Calculated properties

When Pd<sub>2</sub>PtCu in P4/nmm, No. 129 is calculated with DFT-r2SCAN (remark: the magnetic order is undecided), the site magnetic moment (max.) is 0.19 Bohr magnetons, the magnetisation μ<sub>0M</sub> is 0.11 T, the unsigned degree of spin polarisation at E<sub>F</sub> is 33 % and the energy of the lowest non-ferromagnetic order relative to the ferromagnetic state is 0.9 meV per magnetic atom. When K<sub>2</sub>F<sub>5</sub> in C2/m, No. 12 is calculated with r²SCAN+rVV10, the site magnetic moment (max.) is 0.48 Bohr magnetons, the magnetisation μ<sub>0M</sub> is 0.10 T and the energy of the lowest non-ferromagnetic order relative to the ferromagnetic state is 0.0 meV per magnetic atom. When Cs2AgNiF6 in C2/m is calculated with r²SCAN+U, the site magnetic moment (max.) is 1.74 Bohr magnetons, the magnetisation μ<sub>0M</sub> is 0.07 T and the energy of the lowest non-ferromagnetic order relative to the ferromagnetic state is -6 meV per magnetic atom. When UMnSiO in P4/nmm, No. 129 is calculated with r²SCAN+rVV10, the site magnetic moment (max.) is 3.30 Bohr magnetons, the magnetisation μ<sub>0M</sub> is 0.00 T, the unsigned degree of spin polarisation at E<sub>F</sub> is 0.0 % and the energy of the lowest non-ferromagnetic order relative to the ferromagnetic state is -129 meV per magnetic atom. When MnTiO<sub>4</sub> in I4<sub>1</sub>/a, No. 88 is calculated with r²SCAN+U (remark: the magnetic order is undecided), the site magnetic moment (max.) is 2.58 Bohr magnetons, the magnetisation μ<sub>0M</sub> is 0.00 T and the energy of the lowest non-ferromagnetic order relative to the ferromagnetic state is -2 meV per magnetic atom. We ran DFT-PBE on Fe<sub>2</sub>ScO<sub>4</sub> in Imma, No. 74 and found that its site magnetic moment (max.) is 3.30 Bohr magnetons, its magnetisation μ<sub>0M</sub> is 0.07 T, its unsigned degree of spin polarisation at E<sub>F</sub> is 10 % and its energy of the lowest non-ferromagnetic order relative to the ferromagnetic state is -209 meV per magnetic atom. We ran DFT-r2SCAN on RbMn<sub>2</sub>CrO<sub>6</sub> in C2/m, No. 12 (remark: the magnetic order is undecided) and found that its site magnetic moment (max.) is 2.56 Bohr magnetons, its magnetisation μ<sub>0M</sub> is 0.29 T and its energy of the lowest non-ferromagnetic order relative to the ferromagnetic state is -10 meV per magnetic atom. We ran DFT-r2SCAN on CsRhF<sub>7</sub> in C2/m, No. 12 and found that its site magnetic moment (max.) is 1.05 Bohr magnetons, its magnetisation μ<sub>0M</sub> is 0.22 T and its energy of the lowest non-ferromagnetic order relative to the ferromagnetic state is 0.0 meV per magnetic atom. When CoNiBe4 in P4/mmm is calculated with DFT-r2SCAN (remark: the magnetic order is undecided), the site magnetic moment (max.) is 0.23 Bohr magnetons, the magnetisation μ<sub>0M</sub> is 0.05 T, the unsigned degree of spin polarisation at E<sub>F</sub> is 20 % and the energy of the lowest non-ferromagnetic order relative to the ferromagnetic state is 1.9 meV per magnetic atom. We ran r²SCAN+U on Cs2TlNiF6 in R-3m and found that its site magnetic moment (max.) is 1.70 Bohr magnetons, its magnetisation μ<sub>0M</sub> is 0.00 T and its energy of the lowest non-ferromagnetic order relative to the ferromagnetic state is -5 meV per magnetic atom. When MnMoCl6 in P1 is calculated with r²SCAN+U+rVV10 (remark: the magnetic order is undecided), the site magnetic moment (max.) is 4.44 Bohr magnetons, the magnetisation μ<sub>0M</sub> is 0.00 T and the energy of the lowest non-ferromagnetic order relative to the ferromagnetic state is 0.0 meV per magnetic atom. We ran DFT-r2SCAN on Ti<sub>7</sub>Fe<sub>9</sub>Al<sub>2</sub> in R-3m, No. 166 and found that its site magnetic moment (max.) is 2.30 Bohr magnetons, its magnetisation μ<sub>0M</sub> is 0.50 T and its unsigned degree of spin polarisation at E<sub>F</sub> is 20 %. Measurements on V3O5 (P2/c) find an ordered moment of 0.67 μB (for V, 1.5 K, neutron powder diffraction). When trivanadium pentoxide in Cmcm, No. 63 is calculated with DFT-PBE, the site magnetic moment (max.) is 1.32 Bohr magnetons, the magnetisation μ<sub>0M</sub> is 0.65 T, the unsigned degree of spin polarisation at E<sub>F</sub> is 100 % and the energy of the lowest non-ferromagnetic order relative to the ferromagnetic state is 8 meV per magnetic atom. When Mn2Fe3ZnGe2 in R3m is calculated with DFT-PBE, the site magnetic moment (max.) is 2.72 Bohr magnetons, the magnetisation μ<sub>0M</sub> is 0.17 T, the unsigned degree of spin polarisation at E<sub>F</sub> is 4 % and the energy of the lowest non-ferromagnetic order relative to the ferromagnetic state is -14 meV per magnetic atom. When MnO2 (P42/mnm) is measured, the ordered moment is 2.34 μB (for Mn). When 1T-manganese(IV) oxide is calculated with r²SCAN+rVV10, the site magnetic moment (max.) is 2.53 Bohr magnetons, the magnetisation μ<sub>0M</sub> is 0.00 T and the energy of the lowest non-ferromagnetic order relative to the ferromagnetic state is -0.6 meV per magnetic atom. When ScTi3S6 in P1 is calculated with DFT-r2SCAN (remark: the magnetic order is undecided), the site magnetic moment (max.) is 0.57 Bohr magnetons, the magnetisation μ<sub>0M</sub> is 0.00 T, the unsigned degree of spin polarisation at E<sub>F</sub> is 0.0 % and the energy of the lowest non-ferromagnetic order relative to the ferromagnetic state is -3 meV per magnetic atom. When Li<sub>2</sub>V<sub>5</sub>F<sub>12</sub> in P2, No. 3 is calculated with DFT-PBE, the site magnetic moment (max.) is 2.25 Bohr magnetons, the magnetisation μ<sub>0M</sub> is 0.48 T and the energy of the lowest non-ferromagnetic order relative to the ferromagnetic state is -69 meV per magnetic atom. We ran DFT-r2SCAN on K<sub>3</sub>Cd<sub>2</sub>IrO<sub>6</sub> in C2/m, No. 12 (remark: the magnetic order is undecided) and found that its site magnetic moment (max.) is 0.87 Bohr magnetons, its magnetisation μ<sub>0M</sub> is 0.00 T, its unsigned degree of spin polarisation at E<sub>F</sub> is 0.0 % and its energy of the lowest non-ferromagnetic order relative to the ferromagnetic state is -2 meV per magnetic atom. When LiFe<sub>2</sub>CrO<sub>4</sub> in C2, No. 5 is calculated with r²SCAN+U, the site magnetic moment (max.) is 3.43 Bohr magnetons. We ran DFT-r2SCAN on Sc<sub>2</sub>CoNi<sub>3</sub>Si<sub>4</sub> in P-4m2, No. 115 and found that its site magnetic moment (max.) is 0.89 Bohr magnetons, its magnetisation μ<sub>0M</sub> is 0.10 T, its unsigned degree of spin polarisation at E<sub>F</sub> is 5 % and its energy of the lowest non-ferromagnetic order relative to the ferromagnetic state is 11.1 meV per magnetic atom. When K2ReBr6 in P21/c is calculated with DFT-PBE, the site magnetic moment (max.) is 1.91 Bohr magnetons, the magnetisation μ<sub>0M</sub> is 0.00 T and the energy of the lowest non-ferromagnetic order relative to the ferromagnetic state is -10 meV per magnetic atom. We ran DFT-r2SCAN on GdLuO2Se in Cmce and found that its site magnetic moment (max.) is 6.84 Bohr magnetons, its magnetisation μ<sub>0M</sub> is 0.00 T and its energy of the lowest non-ferromagnetic order relative to the ferromagnetic state is -3 meV per magnetic atom. When Li5Ti3O8 in F222 is calculated with r²SCAN+U, the site magnetic moment (max.) is 0.33 Bohr magnetons, the magnetisation μ<sub>0M</sub> is 0.00 T and the energy of the lowest non-ferromagnetic order relative to the ferromagnetic state is -4 meV per magnetic atom. When rubidium hexafluororuthenate(V) in R-3, No. 148 is calculated with DFT-r2SCAN, the site magnetic moment (max.) is 1.63 Bohr magnetons, the magnetisation μ<sub>0M</sub> is 0.00 T and the energy of the lowest non-ferromagnetic order relative to the ferromagnetic state is -2 meV per magnetic atom. We ran r²SCAN+rVV10 on NaVSe2 in R-3m and found that its site magnetic moment (max.) is 1.89 Bohr magnetons and its unsigned degree of spin polarisation at E<sub>F</sub> is 100 %. We ran DFT-PBE on RbFe<sub>2</sub>F<sub>6</sub> in Imma, No. 74 and found that its site magnetic moment (max.) is 3.66 Bohr magnetons, its magnetisation μ<sub>0M</sub> is 0.00 T, its unsigned degree of spin polarisation at E<sub>F</sub> is 0.0 % and its energy of the lowest non-ferromagnetic order relative to the ferromagnetic state is -69 meV per magnetic atom. We ran r²SCAN+U on FeBrCl in I-4 and found that its site magnetic moment (max.) is 3.60 Bohr magnetons, its magnetisation μ<sub>0M</sub> is 0.00 T and its energy of the lowest non-ferromagnetic order relative to the ferromagnetic state is -1 meV per magnetic atom. We ran DFT-r2SCAN on UHfTa<sub>2</sub>C<sub>4</sub> in P6<sub>3</sub>/mmc, No. 194 and found that its site magnetic moment (max.) is 1.43 Bohr magnetons, its magnetisation μ<sub>0M</sub> is 0.00 T, its unsigned degree of spin polarisation at E<sub>F</sub> is 0.0 % and its energy of the lowest non-ferromagnetic order relative to the ferromagnetic state is -13 meV per magnetic atom. When Ba<sub>2</sub>VWO<sub>6</sub> in Fm-3m, No. 225 is calculated with r²SCAN+U, the site magnetic moment (max.) is 1.58 Bohr magnetons, the magnetisation μ<sub>0M</sub> is 0.00 T and the energy of the lowest non-ferromagnetic order relative to the ferromagnetic state is -24.9 meV per magnetic atom. When LiCrCl<sub>2</sub>F in C2/c, No. 15 is calculated with r²SCAN+U (remark: the magnetic order is undecided), the site magnetic moment (max.) is 3.12 Bohr magnetons, the magnetisation μ<sub>0M</sub> is 0.00 T and the energy of the lowest non-ferromagnetic order relative to the ferromagnetic state is 0.0 meV per magnetic atom. We ran DFT-PBE on KIrO<sub>3</sub> in Fd-3m, No. 227 and found that its site magnetic moment (max.) is 0.16 Bohr magnetons, its magnetisation μ<sub>0M</sub> is 0.06 T, its unsigned degree of spin polarisation at E<sub>F</sub> is 18 % and its energy of the lowest non-ferromagnetic order relative to the ferromagnetic state is 10 meV per magnetic atom. We ran DFT-r2SCAN on LiMn<sub>2</sub>F<sub>6</sub> in P4<sub>2</sub>nm, No. 102 and found that its site magnetic moment (max.) is 3.97 Bohr magnetons, its magnetisation μ<sub>0M</sub> is 0.00 T and its energy of the lowest non-ferromagnetic order relative to the ferromagnetic state is -12.6 meV per magnetic atom.